DFT results

Task: estimate the PBE+D3 result for InGaAsSb (Pmm2) (-2.4% biaxial strain in the (100) plane).
Answer: computed bandgap 0.0 eV

Q: What does PBE give for LiNbO3-type ZnGeO₃?
A: The volume is 10 A^3/atom.

Task: estimate the PBE result for InAl2AsSb2 (Cm).
Answer: volume 30 A^3/atom

Q: What does PBE give for K₂AuBi intermetallic (F-43m)?
A: The ΔHf is -0.2 eV per atom.

Q: What does PBE give for the chromium molybdenum nitride CrMoN₂ (P-3m1) (ε_biax = -1.5% in the (11-20) plane) (remark: doubtful)?
A: The volume is 9 A^3/atom.

Task: estimate the r2SCAN result for cubic Ag₂O.
Answer: frequency of the lowest Γ-point optical mode (negative values denote imaginary frequencies) 45.36 cm-1

Q: What does SevenNet-0 (machine-learned potential) give for the tin tungsten oxide SnWO₅ (Pm) (-2.4% strain applied along the [100] axis)?
A: The volume is 14 A^3/atom.

Task: estimate the PBE result for the hafnium zirconium titanium oxide Hf₂ZrTiO₈ (P2) (+1.6% strain applied along the [001] axis) (remark: doubtful).
Answer: hole conductivity effective mass (directional harmonic mean) 3.160 m_e

Task: estimate the MACE-MPA-0 (machine-learned potential) result for the scandium copper gallium oxide ScCu₂GaO₄ (P-3m1) (ε_biax = -3% in the (0001) plane).
Answer: frequency of the lowest Γ-point optical mode (negative values denote imaginary frequencies) 49.06 cm-1

Q: What does PET-OMat-S (machine-learned potential) give for Cd₂SeTe (P3m1)?
A: The volume is 33 A^3/atom.

Task: estimate the PBEsol result for the hafnium zirconium sulfide HfZr₃S₈ (I-42m) (pressure: 1 GPa).
Answer: electron effective mass m* 0.20 m_e

Task: estimate the PBEsol result for the lead zirconium oxide PbZrO₃ (Amm2) (-0.75% strain applied along the [010] axis) (remark: without LO-TO splitting).
Answer: highest Γ-point phonon frequency 565 cm-1

Task: estimate the PBEsol result for the indium gallium oxide In₃GaO₆ (R3).
Answer: electron effective mass m* 0.17 m_e

Q: What does PBE give for KTiH3 (Pm-3m) (remark: not the ground state)?
A: The net magnetic moment μ is 0.0 Bohr magnetons per atom.

Q: What does PBE+D3(BJ) give for cubic GaP?
A: The volume is 20 A^3/atom.
In the lab, GaP (F-43m) shows a volume of 20.24 Å³/atom (diffraction).

Q: What does MACE-MPA-0 (machine-learned potential) give for the strontium manganese oxide SrMnO₃ (C222₁) (remark: not the ground state)?
A: The volume is 12 A^3/atom.
As measured, SrMnO3 (P63/mmc) has a volume of 11.64 Å³/atom (diffraction).